crystal  space group  case  functional  calculated band gap E$_{g}$ [eV]  experiment
Pt$_{5}$Ir  P2/m  -  DFT-PBEsol  0.00  -
AuBiO2  C2/m  -  hybrid DFT (HSE06)  2.09  -
Ti$_{4}$CN$_{3}$  I4/mmm  lattice parameters set to Zr$_{4}$CN$_{3}$ values  DFT (LDA)  0.00  -
rock-salt HfN  Fm-3m  -  optB86b-vdW  0.00  band gap = 0 eV (a metal, no gap)
La2Al2SeS3  Cm  -  DD-r²SCANH  0.84  -
Ga$_{2}$AgSbSe$_{2}$  I-4m2  lattice parameters set to AgGa$_{2}$AsSe$_{2}$ values  DFT-PBEsol  0.00  -
ZrAu$_{2}$P$_{2}$  P-3m1  -  DFT (r2SCAN)  0.00  -
ordered Zn$_{0.25}$Cd$_{0.75}$Se$_{0.5}$Te$_{0.5}$  Cmm2  -  hybrid DFT (HSE06)  1.42  -
Ga$_{3}$PAsSb  C222$_{1}$  lattice parameters set to Al$_{3}$PAsSb values  PBE0+SOC  1.76  -
CuAgCl$_{6}$  P312  -  hybrid DFT (HSE06)  0.00  -
ordered MgS$_{0.5}$Se$_{0.5}$  I-42d  -  GW (G₀W₀@r²SCAN)  4.82  -
PdTa$_{4}$  I4/mmm  -  hybrid DFT (HSE06)  0.00  -
HfSH2  R3m  on the lattice of HfSeH2  HISS  1.58  -
ordered In$_{0.4}$Ga$_{0.4}$Al$_{0.2}$P  Imm2  -  evGW0@r²SCAN  2.28  -
vacancy-ordered double perovskite SnCs$_{2}$Br$_{6}$  -  -  DD-r²SCANH+SOC  3.75  -
WCaO$_{4}$  I4$_{1}$/a  biaxial ε$_{∥}$ = -0.75%, (001) plane  hybrid DFT (HSE06)  5.71  -